{"formula": "rock-salt BaTe", "sg": "Fm-3m", "case": "+0.75% uniaxial strain along [001]", "xc": "PW91", "calculated energy band gap [eV]": 1.50}
{"formula": "rocksalt BaS", "xc": "DFT (PBE)", "calculated energy band gap [eV]": 2.23, "observed": "band gap = 3.78 eV"}
{"formula": "Heusler InPd₂Y", "case": "keeping the YAu₂In lattice", "xc": "DFT (PBEsol)", "calculated energy band gap [eV]": 0.00}
{"formula": "GaAl3N4", "sg": "I-42m", "case": "-1.5% biaxial strain in the (100) plane", "xc": "HSE06@PBE", "calculated energy band gap [eV]": 4.58, "observed": "Al0.75Ga0.25N (alloy, wurtzite, P63mc): band gap = 5.25 eV (film, 300 K, deep-UV photoluminescence)"}
{"formula": "MoMgN₂", "sg": "P6₃/mmc", "case": "+2% (0001) biaxial strain, out-of-plane dimension fixed", "xc": "DFT (LDA)", "calculated energy band gap [eV]": 0.41}
{"formula": "monoclinic NbLaO₄", "xc": "rSCAN", "calculated energy band gap [eV]": 4.05, "observed": "band gap = 4.35 eV (monoclinic fergusonite, powder, UV-vis diffuse reflectance)"}
{"formula": "NbTa₂N₃", "sg": "P6̄2m", "xc": "DFT (PBE)", "calculated energy band gap [eV]": 0.00}
{"formula": "ZnBeS₂", "sg": "P3m1", "case": "+3% axial strain along [0001] at fixed cross-section", "xc": "DFT (r2SCAN)", "calculated energy band gap [eV]": 3.46}